First-principles data

LDA predicts that Pb$_{2}$Si$_{3}$Ge$_{5}$ (space group Imm2) has a mean atomic volume of 23.6 A^3/atom.

MACE-MPA-0 (machine-learned potential) predicts that LuY$_{3}$O$_{6}$ (space group Cm) has a mean atomic volume of 13.6 A^3/atom.

PBEsol predicts that Bi$_{2}$PdPtY$_{2}$ (space group R3m) has a mean atomic volume of 24.3 A^3/atom.

PBE+D3(BJ) gives Nb$_{2}$InScS$_{4}$Se$_{4}$ (space group Cm) a mean atomic volume of 22.0 A^3/atom.

PBE predicts that tetragonal PbTiO3 (space group P4mm) has a mean atomic volume of 14.1 A^3/atom. Experimentally, PbTiO3 (P4mm) has a volume of 12.63 Å³/atom (diffraction).

PBE gives Cs3Cu2AuZr3N6 (space group C222) a mean atomic volume of 21.2 A^3/atom.

PBE predicts that NaIn3 (space group Fm-3m) has a mean atomic volume of 26.9 A^3/atom.

PBE+D3(BJ) gives InGaSTe (space group P-6m2) a mean atomic volume of 28.0 A^3/atom.